trigonal ZnS in P3m1, No. 156, +2% isotropic strain within the (10-10) plane
functional: Stillinger-Weber (force field)
energy difference ΔE with respect to the unstrained lattice: 4.442 meV atom⁻¹
average in-plane stress (σ_xx + σ_yy)/2 (tensile > 0): 1.796 GPa

triclinic C12H12Br2Cl2CuN2 in P-1, No. 2, +3% (001) biaxial strain, out-of-plane dimension fixed
functional: PBEsol+DMFT
largest screened d-shell local moment in the paramagnetic phase: 0.209 Bohr magnetons
highest instantaneous on-site magnetic moment of the d electrons: 0.493 Bohr magnetons

monoclinic Ge3Si3C2 in Pm, No. 6, +0.5% isotropic strain within the (001) plane
functional: PBEsol
mean atomic volume: 16.2 A^3/atom

rhombohedral Fe2Sb3 in R-3c, No. 167, +0.75% isotropic strain within the (0001) plane
functional: r2SCAN+rVV10
remark: doubtful
orbital part of the moment on the most strongly magnetic element: 0.098 Bohr magnetons
energy difference ΔE with respect to the unstrained lattice: 0.719 meV atom⁻¹
average in-plane stress (σ_xx + σ_yy)/2 (tensile > 0): 0.727 GPa

orthorhombic Mn5FeC2 in Pmn21, No. 31
functional: PBEsol
calculated band gap: 0.00 eV

monoclinic ZrGeO4 in Cm, No. 8
functional: r2SCAN
E_f: -2.65 eV per atom

triclinic Cd2Hg2Te3S in P1, No. 1
functional: optB88-vdW
remark: doubtful: it includes the strain energy of another functional's geometry
E_f: -0.33 eV per atom

C2H6O6 in P21/c
functional: HSE06+D3
remark: without LO-TO splitting
highest optical phonon frequency at Γ: 3189 cm^-1
lab value: highest zone-centre phonon 3498 cm⁻¹ (295 K, polarized infrared reflectance)

tetragonal HfZrCo2Pd2Zn2 in P-4m2, No. 115
functional: PBEsol+DMFT
calculated band gap: 0.00 eV

tetragonal Y2NiAl4Si2 in I4/mmm, No. 139
functional: rMS-RPBEl
mean atomic volume: 18.2 A^3/atom

monoclinic Na2HgSnSSe3 in Cm, No. 8
functional: r2SCAN
θ_D^el: 129.4 K

tetragonal Ni2V2Si3Ge in P4mm, No. 99
functional: HSE06
E_f: -0.24 eV per atom

tetragonal LiAgSnN2 in P-4m2, No. 115
functional: PBEsol
crystallographic density D_x: 6.310 g/cm³
nearest-neighbor distance averaged over all atoms: 2.158 Å
lattice constant a: 3.693 Å
lattice parameter c: 5.046 Å
Sn-site bond length averaged over the 4 nearest neighbours: 2.098 Å

cubic Sr2UCdO6 in Fm-3m, No. 225
functional: LDA+U
calculated lowest direct bandgap: 2.882 eV

rhombohedral Sc3Hf2N4 in R-3m, No. 166, +1% [0001] uniaxial strain
functional: r2SCAN
mean atomic volume: 13.0 A^3/atom

tetragonal AgMnZnAsTe4 in I-4, No. 82, fixed AgLiMnAsTe4 cell
functional: HSE06
total magnetic moment per atom: 0.62 μB per atom

AgCoI4 in C2
functional: PET-OMat-S (machine-learned potential)
mean atomic volume: 40.7 A^3/atom

orthorhombic TaW3Ir2 in Cmmm, No. 65
functional: PBEsol
remark: doubtful: it relaxed to a cell whose proportions differ from the given one's by over 8%
bulk modulus K: 320 GPa

rhombohedral MgPb3SnTe5 in R3m, No. 160, ordered, space group R3m, 21% unlike pairs
functional: MACE-MPA-0 (machine-learned potential)
mean atomic volume: 33.2 A^3/atom

orthorhombic PtNi5Al6 in Cmmm, No. 65
functional: MACE-MPA-0 (machine-learned potential)
E_f: -0.70 eV per atom

Ti5Ta in P-62m
functional: WC
calculated band gap: 0.00 eV

tetragonal MgZn8 in I4/mmm, No. 139
functional: HSE06
calculated band gap: 0.00 eV

trigonal HfTaGaC in P-3m1, No. 164
functional: MS1
optical reflectance for 589 nm light: 48.48 %
RI at 589 nm: 3.493
k (589 nm): 2.633
RI at 193 nm: 2.023
k (193 nm): 2.218

orthorhombic CaAg2 in Imma, No. 74, +2% isotropic strain within the (001) plane
functional: TPSS
calculated band gap: 0.00 eV

Zr2MnCu in Immm, -3% biaxial strain in the (001) plane
functional: PBEsol
mean density of states in a window of roughly ±0.4 eV centred on E_F: 0.860 states/eV per atom
energy difference ΔE with respect to the unstrained lattice: 18.02 meV atom⁻¹
average in-plane stress (σ_xx + σ_yy)/2 (tensile > 0): -5.774 GPa

trigonal In5AlN4P2 in P3m1, No. 156
functional: PET-OMat-S (machine-learned potential)
G_Hill: 32.14 GPa
Young's modulus (Voigt–Reuss–Hill average): 86.25 GPa
elastic tensor component C11: 125.9 GPa
elastic tensor component C12: 66.68 GPa
elastic tensor component C13: 66.44 GPa
elastic tensor component C33: 176.2 GPa

monoclinic KNaZn3O4 in Cm, No. 8
functional: PBEsol
conduction-band effective mass: 0.25 m_e

Ni3Ga in I4/mmm
functional: PBEsol
bulk modulus K: 208 GPa

hexagonal Ti6IrGa2 in P-62m, No. 189
functional: MACE-MPA-0 (machine-learned potential)
elastic tensor component C44: 65.78 GPa
ν_H: 0.353
longitudinal sound velocity v_l (polycrystalline): 5.164 km/s
transverse wave speed c_T in a polycrystalline solid: 2.460 km/s
θ_D^el: 323.5 K

B2 PbTe
functional: TPSS
optical reflectance for 589 nm light: 62.84 %
RI at 589 nm: 4.369
k (589 nm): 4.266
RI at 193 nm: 0.767
k (193 nm): 2.038
lab value: PbTe (Fm-3m): refractive index 5.5 (at 10600 nm, 298 K)

orthorhombic CaNb2O6 in Pbcn, No. 60
functional: B3PW91
calculated band gap: 5.61 eV

orthorhombic Ta2Se5 in Pmmn, No. 59, -3% isotropic strain within the (001) plane
functional: r2SCAN+D3(BJ)
conduction-band effective mass: 0.31 m_e